Calculated properties

According to GFN1-xTB (tight binding), Sn3Ge3Si2 in Fmm2 has a volume per atom of 27 Å^3/atom. According to PBE, In2ScGa2AlN6 in Cm has a volume per atom of 13 Å^3/atom. According to LDA, 1T-TaS2 in P-3m1 has a volume per atom of 18 Å^3/atom. In the lab, TaS2 (Fmm2) shows a volume of 35.06 Å³/atom (diffraction). At the LDA level, a freestanding sheet of WMoSe2Te2 in Pm (2 layers) (remark: doubtful) shows a CBM depth below vacuum of 4.0 eV. At the PBEsol level, a (111) slab of Be3Mn in Pm-3m (9.3 Å film) shows an electronic density of states near the Fermi level (within about 0.2 eV) of 0.450 states/eV per atom, a spin polarisation of the electronic states near the Fermi level of -1.28 % and a largest atomic spin magnetic moment of 0.376 μB. At the PBE level, GaBAl2N2P2 in Pm shows a calculated band gap of 0.9 eV. At the r2SCAN level, MgCuO3 in R-3 shows a volume per atom of 10 Å^3/atom. At the SevenNet-0 (machine-learned potential) level, a (11-20) slab of MgCd2Te3 in P3m1 (9.3 Å film) shows a surface formation energy of 0.2 J/m^2.